DFT-HSE06 gives the (100) face of BaZnO<sub>2</sub> (barium zincate) (Pna2<sub>1</sub>, no. 33) (12.6 Å thick) a calculated minimum direct band gap of 2.958 eV.
DFT-PBEsol predicts that the (100) face of YAgS<sub>2</sub> (C2, no. 5) (10.0 Å thick) has a calculated minimum direct band gap of 1.610 eV.
DFT-HSE06 predicts that the (11-20) face of Al<sub>2</sub>B<sub>2</sub>P<sub>3</sub>Sb (R3m, no. 160) (3.7 Å thick) has a calculated minimum direct band gap of 1.318 eV.
DFT (LDA) gives LaBrI<sub>2</sub> (Cmcm, no. 63) a calculated minimum direct band gap of 2.318 eV.
DFT (LDA) gives the (001) face of FePSe (P2<sub>1</sub>/c, no. 14) (10.6 Å thick) (remark: doubtful: the gap is so narrow that the bands may be crossed or inverted) a calculated minimum direct band gap of 0.093 eV.
HISS+SOC predicts that ordered MgS<sub>0.5</sub>Te<sub>0.5</sub> (R3m, no. 160) has a calculated minimum direct band gap of 2.390 eV.
HSE03 gives InAl3As2Sb2 (P3m1) a calculated minimum direct band gap of 0.266 eV.
DFT-HSE06 gives the (100) face of Mg<sub>2</sub>Cd<sub>2</sub>HgTe<sub>5</sub> (Imm2, no. 44) (6.9 Å thick) a calculated minimum direct band gap of 2.456 eV.
HISS gives the (100) surface of SrCo2N2 (I4/mcm) (6.0 Å film) a calculated minimum direct band gap of 1.035 eV.
HISS gives the (001) face of NaSnF<sub>2</sub>Cl (P2<sub>1</sub>/m, no. 11) (7.7 Å thick) a calculated minimum direct band gap of 5.369 eV.
DFT-HSE06 predicts that the (100) face of wurtzite-derived beryllium silicon nitride (12.4 Å thick) has a calculated minimum direct band gap of 3.843 eV.
DFT-HSE06 predicts that IrSiTe (P21/c) has a calculated minimum direct band gap of 1.870 eV.
DFT-r2SCAN gives the (100) face of SrCu<sub>2</sub>SiS<sub>4</sub> (I-42m, no. 121) (12.3 Å thick) a calculated minimum direct band gap of 1.800 eV. In experiments on bulk SrCu2SiS4 (P31), the smallest direct gap is 3.4 eV (powder, diffuse reflectance).
DFT-HSE06 gives the (110) face of CaBiO<sub>2</sub>I (Cmcm, no. 63) (20.9 Å thick) a calculated minimum direct band gap of 3.940 eV.
DFT-HSE06 gives the (110) face of Pb<sub>3</sub>SnSe<sub>3</sub>Te (P4mm, no. 99) (15.7 Å thick) a calculated minimum direct band gap of 0.482 eV.
HSEsol gives the (100) surface of LiSrBi (Pnma) (12.1 Å film) (remark: doubtful: the cells may differ in a second way, such as a distortion that only some of them made, so their differences needn't come from the stated change) a calculated minimum direct band gap of 0.906 eV.
DFT-HSE06 predicts that the (11-20) face of Cd<sub>2</sub>Zn<sub>2</sub>S<sub>3</sub>Se (R3m, no. 160) (10.0 Å thick) has a calculated minimum direct band gap of 2.679 eV.
DFT-HSE06 predicts that the (100) face of Cd<sub>2</sub>SnGeAs<sub>4</sub> (I-42m, no. 121) (8.8 Å thick) has a calculated minimum direct band gap of 0.338 eV.
DFT-r2SCAN predicts that K<sub>2</sub>Sn<sub>3</sub>Te<sub>5</sub> (C2/m, no. 12) (remark: doubtful: the gap is so narrow that the bands may be crossed or inverted) has a calculated minimum direct band gap of 0.459 eV.
PBEsol+D3(BJ) predicts that a free-standing 2D crystal of ordered GaTe<sub>0.5</sub>S<sub>0.5</sub> (C2/m, no. 12) (1L nanosheet) has a calculated minimum direct band gap of 1.337 eV.
DFT-HSE06 gives the (11-20) face of Li<sub>4</sub>SrBi<sub>2</sub> (R-3m, no. 166) (4.8 Å thick) a calculated minimum direct band gap of 1.152 eV.
HSEsol gives the (100) face of SrAc<sub>2</sub>S<sub>2</sub>H<sub>4</sub> (I4/mmm, no. 139) (8.3 Å thick) a calculated minimum direct band gap of 2.368 eV.
rev-vdW-DF2 gives the (001) surface of AgAs2 (P21/c) (11.6 Å film) (remark: doubtful: the gap is so narrow that the bands may be crossed or inverted) a calculated minimum direct band gap of 0.331 eV.
optB88-vdW gives a (001)-oriented slab of MgAs<sub>2</sub> (roughly 8 Å in thickness, outermost As sites occupied by Sb) a calculated minimum direct band gap of 1.142 eV.
DFT-PBEsol gives HgZnSSe (P222<sub>1</sub>, no. 17) a calculated minimum direct band gap of 0.146 eV.
DFT-HSE06 gives the (110) face of ordered InAs<sub>0.5</sub>Sb<sub>0.5</sub> (Pmc2<sub>1</sub>, no. 26) (3.9 Å thick) a calculated minimum direct band gap of 2.006 eV. When InAs0.5Sb0.5 (alloy, zinc blende, F-43m) is measured, the band gap is 0.11 eV (film, 5 K, magneto-infrared transmission).
DFT-HSE06 predicts that the (010) face of Ca<sub>5</sub>As<sub>4</sub>P<sub>4</sub> (C2/m, no. 12) (18.1 Å thick) has a calculated minimum direct band gap of 1.897 eV.
DFT-r2SCAN gives In<sub>3</sub>AsSSe<sub>2</sub> (Pmn2<sub>1</sub>, no. 31) a calculated minimum direct band gap of 0.531 eV.
HSE06+D3 gives a sheet of MgPbBr4 (P2/m) (2 layers) a calculated minimum direct band gap of 4.551 eV and a directionally averaged hole effective mass (harmonic mean) of 0.758 mₑ.
DFT-HSE06 predicts that the (010) face of BaSiTe<sub>3</sub> (P-1, no. 2) (7.7 Å thick) has a calculated minimum direct band gap of 2.033 eV.
r2SCAN+D3(BJ) gives the (100) face of Cs<sub>2</sub>PdS<sub>2</sub> (Cmc2<sub>1</sub>, no. 36) (7.4 Å thick) a calculated minimum direct band gap of 1.077 eV.
DFT (LDA) gives the (100) surface of LaAgO (P4/nmm) (10.0 Å film) (remark: doubtful: the gap is so narrow that the bands may be crossed or inverted) a calculated minimum direct band gap of 0.062 eV.